Calculated properties

Calculations on CoCuNi (space group P3m1) with PET-OMat-S (machine-learned potential) yield a cell volume per atom of 11 Å³ per atom.
With MACE-MPA-0 (machine-learned potential), we obtain for Al3Cd2InO8 (space group R-3m) a cell volume per atom of 12 Å³ per atom.
Calculations on Nb3O8Ta (space group Cmmm) with r2SCAN meta-GGA yield a cell volume per atom of 12 Å³ per atom.
Calculations on HfN2Ti (space group P4/mmm) with DFT-LDA yield a cell volume per atom of 10 Å³ per atom.
Calculations on GeSi2 (space group P3m1) with PET-MAD-S 1.6 (machine-learned potential) yield a cell volume per atom of 21 Å³ per atom.
Calculations on manganosite (manganese(II) oxide) with DFT (PBE) (remark: not the ground state) yield a cell volume per atom of 11 Å³ per atom. When MnO (Fm-3m) is measured, the volume is 10.96 Å³/atom (diffraction).
Calculations on rutile-type iridium oxide with r2SCAN meta-GGA yield a cell volume per atom of 11 Å³ per atom. When IrO2 (P42/mnm) is measured, the volume is 10.68 Å³/atom (diffraction).
With DFT (PBE), we obtain for HfO8Ti2Zr (space group I-4m2) a cell volume per atom of 12 Å³ per atom.
With MACE-MPA-0 (machine-learned potential), we obtain for Gd3Sc4InO12 (space group P3m1) a cell volume per atom of 13 Å³ per atom.
With SevenNet-0 (machine-learned potential), we obtain for Ni3Sb2Sn2 (space group C2/m) a cell volume per atom of 19 Å³ per atom.
With PBE+D3(BJ), we obtain for Bi2Sb2STe4Se (space group Cm) a cell volume per atom of 30 Å³ per atom.
With rigid-ion Morse (force field), we obtain for Ge2SnSiO8 (space group Pmmm) a cell volume per atom of 10 Å³ per atom.
With DFT-LDA, we obtain for α-germanium telluride (space group R3m) a cell volume per atom of 26 Å³ per atom. Experimentally, GeTe (Fm-3m) has a volume of 26.81 Å³/atom (diffraction).
Calculations on H2NiO2 (space group P-3m1) with r²SCAN+rVV10 yield a cell volume per atom of 7 Å³ per atom. Experimentally, it has a volume of 7.80 Å³/atom (293 K, diffraction).
With DFT (PBEsol), we obtain for Cu3Se2 (space group P-42_1m) a cell volume per atom of 17 Å³ per atom. In experiments on Cu3Se2 (P-421m), the volume is 17.56 Å³/atom (diffraction).
Calculations on cesium strontium chloride (space group Cmcm) with PBE+D3(BJ) yield a cell volume per atom of 34 Å³ per atom.
With LDA+U, we obtain for rock-salt nickel oxide (remark: not the ground state; doubtful) a cell volume per atom of 9 Å³ per atom. Experimentally, NiO (Fm-3m) has a volume of 9.08 Å³/atom (diffraction).
With DFT (PBE), we obtain for Fe2Co2PdPtMnNi (space group R3m) a cell volume per atom of 13 Å³ per atom.
Calculations on scandium aluminate (space group R32) with DFT (PBEsol) yield a cell volume per atom of 10 Å³ per atom. In experiments on ScAlO3 (Pnma), the volume is 9.30 Å³/atom (diffraction).
With MACE-MPA-0 (machine-learned potential), we obtain for Sc2AsPO8 (space group I-4m2) a cell volume per atom of 12 Å³ per atom.
With rigid-ion Morse (force field), we obtain for GeMg2O6Sn (space group Cm) a cell volume per atom of 12 Å³ per atom.
Calculations on B1 zinc oxide with WC yield a cell volume per atom of 10 Å³ per atom. Experiment gives ZnO (P63mc) a volume of 11.80 Å³/atom (diffraction).
With PET-OMat-S (machine-learned potential), we obtain for CoNiGeSi (space group P4mm) a cell volume per atom of 12 Å³ per atom.
With r2SCAN meta-GGA, we obtain for gallium phosphide (space group R-3m) a cell volume per atom of 21 Å³ per atom. As measured, GaP (F-43m) has a volume of 20.24 Å³/atom (diffraction).
With PET-OMat-S (machine-learned potential), we obtain for O10TiV2W (space group Pmn2_1) a cell volume per atom of 16 Å³ per atom.
With DFT (PBEsol), we obtain for AsBiO10PSb (space group P1) a cell volume per atom of 14 Å³ per atom.
Calculations on Al3CoNi2 (space group P4/mmm) with DFT (PBEsol) yield a cell volume per atom of 12 Å³ per atom.
With DFT (PBE), we obtain for BaCa3Zn2N4 (space group Amm2) a cell volume per atom of 18 Å³ per atom.
With DFT (PBE), we obtain for Co2CrSi (space group Fm-3m) a cell volume per atom of 11 Å³ per atom.
With PET-OMat-S+D3(BJ) (machine-learned potential), we obtain for AsBiI2S2 (space group Pmc2_1) a cell volume per atom of 28 Å³ per atom.
With DFT (PBEsol), we obtain for AlAsGa2P2 (space group P3m1) a cell volume per atom of 21 Å³ per atom.
With RPBE, we obtain for Sr3In (space group Fm-3m) a cell volume per atom of 42 Å³ per atom.